Simulation summary

| formula | space group | case | functional | result | experiment |
|---|---|---|---|---|---|
| Bi2ClLaO4 | P4/mmm | - | HISS | calculated minimum vertical band gap 3.168 eV | Bi2ClLaO4 (P21/c): band gap 2.79 eV (powder, optical absorption edge) |
| Mg2SnSiAs4 | I-4 | +1% biaxial strain in the (100) plane | DFT-PBEsol | volume 26 Å3/atom | - |
| Re5V3 | P4/mmm | - | DFT-PBEsol | volume 14 Å3/atom | - |
| HfMo3N4 | C2/m | -2% strain applied along the [001] axis | DFT (r2SCAN) | calculated energy band gap 0.0 eV | - |
| GePt5 | C2/m | - | PET-MAD-S 1.6 (machine-learned potential) | G_H 31.72 GPa; Hill Young's modulus E_H 90.62 GPa; Poisson's ratio ν_H in the Hill approximation 0.429; polycrystalline longitudinal sound velocity 3.678 km/s; isotropic aggregate V_S 1.300 km/s; θ_D^el 176.6 K | - |
| L12 AuPd3 | - | - | MACE-MPA-0 (machine-learned potential) | volume 16 Å3/atom | - |
| Au4Ca2GaZn3 | P-4m2 | - | DFT (r2SCAN) | cell parameter a 4.238 Å; cell length c 11.15 Å; D_calc 9.404 g/cm3; average nearest-neighbor distance 2.700 Å; minimum distance from Zn to its nearest neighbors 2.515 Å; longest Zn–neighbour distance in the first coordination sphere 2.628 Å | - |
| GaAl3P4 | Pmm2 | +1.5% biaxial strain in the (100) plane | DD-RSH-CAM | calculated minimum vertical band gap 2.268 eV | - |